r2SCAN+U predicts that potassium monoferrite (P3121, no. 152) has a formation energy of -1.8 eV/atom. In the lab, KFeO2 (Pbca) shows a formation enthalpy of -691 kJ/mol (298 K, thermochemical tables). DFT-PBEsol predicts that NaVWO6 (P3, no. 143) has a net magnetization of 0.0 μB/atom. DFT-PBE gives scandium orthoarsenate (I41/a, no. 88) a bulk modulus of 153 GPa. DFT-r2SCAN predicts that Lu2Cu3In (P63/mmc, no. 194) has a density ρ of 10.20 g cm⁻³, an energy above the convex hull of competing phases of 94 meV per atom, an E_coh of 4.07 eV/atom and a DOS at EF of 0.54 per eV per atom. r2SCAN+rVV10 gives PdZr2S4 (P-3m1, no. 164) a volume of 21 A^3/atom. r2SCAN+rVV10 predicts that SrP2O4F4 (P4/nbm, no. 125) has a density ρ of 3.09 g cm⁻³, an energy above the convex hull of competing phases of -13 meV per atom and an E_coh of 5.14 eV/atom. DFT-r2SCAN gives the (110) face of LaMgAl (Imma, no. 74) a workfunction of 3.1 eV. DFT-r2SCAN predicts that SrMg4Se5 (R-3m) has a density ρ of 4.30 g cm⁻³ and an E_coh of 3.73 eV/atom.